Experiment gives unstrained SrO2 (I4/mmm) a highest zone-centre phonon of 865 cm⁻¹ (powder, Raman). Calculations on orthorhombic strontium dioxide (SrO2) [No. 63] ((001) plane strained biaxially by -1%) with r²SCAN+D3(BJ) (remark: without LO-TO splitting) yield a highest Γ-point phonon frequency of 900 1/cm. Calculations on tetragonal PtSrTe [No. 109] with PET-OMat-S (machine-learned potential) (remark: without LO-TO splitting) yield a highest Γ-point phonon frequency of 166 1/cm. With GFN1-xTB (tight binding), we obtain for ε-titanium(II) oxide (remark: without LO-TO splitting) a highest Γ-point phonon frequency of 480 1/cm. Calculations on Hf3Co2Cu [P4/mmm] with SevenNet-l3i5 (machine-learned potential) (remark: without LO-TO splitting) yield a highest Γ-point phonon frequency of 142 1/cm. Calculations on cubic CaSiO3 perovskite [Pm-3m] (+3% biaxial strain in the (110) plane) with rigid-ion Morse (force field) (remark: without LO-TO splitting) yield a highest Γ-point phonon frequency of 828 1/cm. Calculations on orthorhombic Y4Se3S3 [No. 26] with DFT (PBEsol) (remark: without LO-TO splitting) yield a highest Γ-point phonon frequency of 308 1/cm. With MACE-MPA-0 (machine-learned potential), we obtain for IrNi [Pm-3m] (remark: without LO-TO splitting) a highest Γ-point phonon frequency of 209 1/cm. With DFT (PBEsol), we obtain for tetragonal PtAuScMg [No. 99] (remark: without LO-TO splitting) a highest Γ-point phonon frequency of 298 1/cm. Calculations on tetragonal Co4FeGe3 [No. 123] with MACE-MPA-0 (machine-learned potential) (remark: without LO-TO splitting) yield a highest Γ-point phonon frequency of 233 1/cm. Calculations on SiGe4C [P3m1] (+2.25% uniaxial strain along [1-100], other dimensions held) with GFN1-xTB (tight binding) (remark: without LO-TO splitting) yield a highest Γ-point phonon frequency of 529 1/cm. Calculations on orthorhombic Ca4OS3 [No. 31] (+3.6% shear, axes [100] and [010]) with PBE0 (remark: without LO-TO splitting) yield a highest Γ-point phonon frequency of 379 1/cm. With DFT (PBEsol), we obtain for orthorhombic AgSbSn [No. 38] (remark: without LO-TO splitting) a highest Γ-point phonon frequency of 111 1/cm. With PET-MAD-S 1.6 (machine-learned potential), we obtain for rhombohedral tetraindium triselenide (In4Se3) [No. 166] (remark: without LO-TO splitting) a highest Γ-point phonon frequency of 135 1/cm. With PET-MAD-S 1.6 (machine-learned potential), we obtain for orthorhombic NbW3C4 [No. 35] (remark: without LO-TO splitting) a highest Γ-point phonon frequency of 630 1/cm. With DFT (PBEsol), we obtain for monoclinic Ca3Sr3GeO8 [No. 12] ((001) plane strained biaxially by +3%) (remark: without LO-TO splitting) a highest Γ-point phonon frequency of 515 1/cm. Calculations on tetragonal InCuAg [No. 107] with PET-OMAD-S (machine-learned potential) (remark: without LO-TO splitting) yield a highest Γ-point phonon frequency of 167 1/cm. Calculations on rhombohedral Ge9Sn5 [No. 160] with DFT (r2SCAN) (remark: without LO-TO splitting) yield a highest Γ-point phonon frequency of 275 1/cm. Calculations on tetragonal PtLa2Se [No. 123] with MACE-MPA-0 (machine-learned potential) (remark: without LO-TO splitting) yield a highest Γ-point phonon frequency of 133 1/cm. Calculations on orthorhombic Co2WTa3 [No. 42] (biaxially strained by +1.5% in the (001) plane, cell otherwise fixed) with EAM (force field) (remark: without LO-TO splitting) yield a highest Γ-point phonon frequency of 295 1/cm. Calculations on monoclinic SnLi2K2Se4 [No. 12] with DFT (PBEsol) (remark: without LO-TO splitting) yield a highest Γ-point phonon frequency of 427 1/cm. Calculations on orthorhombic SnAu2Ba2 [No. 71] ((100) plane strained biaxially by +3%) with hybrid DFT (HSE06) (remark: without LO-TO splitting) yield a highest Γ-point phonon frequency of 95 1/cm. With PET-OMat-S (machine-learned potential), we obtain for VSb2 [I4/mcm] (-2% biaxial strain in the (110) plane) (remark: without LO-TO splitting) a highest Γ-point phonon frequency of 266 1/cm. With DFT (PBEsol), we obtain for TiRu3 [Pm-3m] (remark: without LO-TO splitting) a highest Γ-point phonon frequency of 240 1/cm. Calculations on trigonal Sn2Zr3S5Se5 [No. 156] with r²SCAN+D3(BJ) (remark: without LO-TO splitting) yield a highest Γ-point phonon frequency of 338 1/cm. With SevenNet-l3i5 (machine-learned potential), we obtain for Mo2Si [I4/mcm] (on the lattice of Ta2Si) (remark: without LO-TO splitting) a highest Γ-point phonon frequency of 373 1/cm. Calculations on trigonal Ga6Se5S [No. 156] with PET-OMAD-S+D3(BJ) (machine-learned potential) (remark: without LO-TO splitting) yield a highest Γ-point phonon frequency of 327 1/cm. With DFT (r2SCAN), we obtain for tetragonal In4AuCuSc6 [No. 139] ((001) plane strained biaxially by +3%) (remark: without LO-TO splitting) a highest Γ-point phonon frequency of 236 1/cm. Calculations on WRh4 [I4/mmm] with hybrid DFT (HSE06) (remark: without LO-TO splitting) yield a highest Γ-point phonon frequency of 253 1/cm. With DFT (r2SCAN), we obtain for rhombohedral GaIn4PAs4 [No. 160] (remark: without LO-TO splitting) a highest Γ-point phonon frequency of 347 1/cm. With DFT (r2SCAN), we obtain for trigonal ZrKCsF6 [No. 149] ((10-10) plane strained biaxially by -1.5%) (remark: without LO-TO splitting) a highest Γ-point phonon frequency of 568 1/cm. With DFT (r2SCAN), we obtain for triclinic GaAlIn2B2N6 [No. 1] (at 1.5 gigapascals) (remark: without LO-TO splitting) a highest Γ-point phonon frequency of 1292 1/cm. Calculations on MgP2 [Pna21] with DFT (r2SCAN) (remark: without LO-TO splitting) yield a highest Γ-point phonon frequency of 466 1/cm.